At the HSE06 level, a free-standing 2D crystal of MoS3 shows a calculated smallest direct gap of 1.461 eV. According to LDA, hexagonal ordered AlSe0.5S0.5 (P-6m2) has a calculated smallest direct gap of 2.177 eV. According to HSE06@PBE, LaLuS3 (P3m1) has a calculated smallest direct gap of 3.344 eV. At the HSE06@PBE level, α-quartz SiO2 (P3221) (+2% uniaxial strain along [11-20], other dimensions held) shows a calculated smallest direct gap of 7.904 eV. Experiment gives unstrained SiO2 (P42/mnm) an optical gap of 8.75 eV (single crystal, 290 K, optical absorption threshold). At the optB86b-vdW level, Si3CO8 (C2/m) (at 8 GPa) shows a calculated smallest direct gap of 3.147 eV. According to GW (G0W0 from PBEsol), α-NaAlO2 (+2.4% biaxial strain in the (0001) plane) has a calculated smallest direct gap of 6.991 eV. According to PBE, rhombohedral ordered Ge2.5Si0.5N4 (R-3m) (-2% biaxial strain in the (10-10) plane) has a calculated smallest direct gap of 2.181 eV. According to LDA, orthorhombic Y3In5N8 (Cmm2) (-2.4% biaxial strain in the (001) plane) has a calculated smallest direct gap of 1.400 eV.